GGA-PBE gives Li2Au3Cl6 [C2/m, #12] (at 1.5 GPa) a volume of 22.2 Å³/atom.
PET-OMAD-S (machine-learned potential) gives distrontium nitride (Sr2N) [R-3m, #166] a volume of 30.5 Å³/atom.
rSCAN predicts that B2 PdAl [Pm-3m, #221] (at 5 GPa) has a volume of 13.9 Å³/atom.
GGA-PBEsol predicts that Sc2AlY3N6 [P2/m] has a volume of 12.3 Å³/atom.
GGA-PBE gives Ga3AlSb4 [P3m1, #156] a volume of 30.1 Å³/atom.
GFN1-xTB (tight binding) predicts that In2Ga3AlN6 [Cm, #8] (+1.2% biaxial strain in the (100) plane) has a volume of 14.3 Å³/atom.
GGA-PBE gives Ni3Au3Sn2 [Pm, #6] (-0.5% biaxial strain in the (001) plane) a volume of 16.4 Å³/atom.
PBE+U predicts that Ho5Eu3MnGa3 [P63mc, #186] has a volume of 27.5 Å³/atom.
LDA gives GeSi2O6 [C2, #5] (+1.2% uniaxial strain along [001]) a volume of 12.2 Å³/atom.
GGA-PBE predicts that YPd2Si2 [I4/mmm, #139] has a volume of 17.3 Å³/atom.
MACE-MPA-0 (machine-learned potential) gives Cs2SrV4O12 [P4/mmm, #123] (at 1.5 GPa) a volume of 19.1 Å³/atom. Measurements on Cs2SrV4O12 (P4/mmm) at ambient pressure find a volume of 18.40 Å³/atom (diffraction).
GFN1-xTB (tight binding) predicts that SnGe [I-4m2, #119] (+0.5% biaxial strain in the (110) plane) has a volume of 20.1 Å³/atom.
SevenNet-l3i5 (machine-learned potential) predicts that CrNbN2 [R-3m, #166] (at 10 GPa) has a volume of 9.3 Å³/atom.
GGA-PBE gives Sr2TaSnO6 [P4/mmm, #123] (at 1.5 GPa) a volume of 14.1 Å³/atom.
PET-OMat-S+D3(BJ) (machine-learned potential) gives CdZnTe2 [P3m1, #156] a volume of 31.4 Å³/atom.
PET-OMat-S (machine-learned potential) gives stannic oxide (SnO2) [P6222, #180] a volume of 23.1 Å³/atom. Experimentally, SnO2 (P42/mnm) has a volume of 11.92 Å³/atom (diffraction).
MACE-MPA-0 (machine-learned potential) predicts that WMoN2 [Cc, #9] (+1% biaxial strain in the (010) plane) (remark: doubtful) has a volume of 10.1 Å³/atom.
GGA-PBEsol predicts that Au4Ga7Al [Amm2, #38] has a volume of 18.8 Å³/atom.
PET-OMat-S+D3(BJ) (machine-learned potential) predicts that Na2PtH6 [Fm-3m] (+3% biaxial strain in the (001) plane) has a volume of 10.4 Å³/atom.
GGA-PBEsol predicts that NbSiC2 [P3m1] (+1% uniaxial strain along [11-20]) has a volume of 12.1 Å³/atom.
CHGNet 0.3.0 (machine-learned potential) predicts that FeSi-type ruthenium monosilicide (+0.75% biaxial strain in the (001) plane) has a volume of 13.1 Å³/atom.
PET-OMat-S (machine-learned potential) gives Zn3P2O8 [C2/c] (+0.8% uniaxial strain along [010]) a volume of 13.7 Å³/atom. Measurements on unstrained Zn3P2O8 (C2/c) find a volume of 12.80 Å³/atom (diffraction).
GGA-PBE gives V17Au3Sn6 [P31m, #157] a volume of 15.9 Å³/atom.
PET-OMat-S+D3(BJ) (machine-learned potential) gives La2TaNbO8 [C2] (-1.5% biaxial strain in the (100) plane) a volume of 13.6 Å³/atom.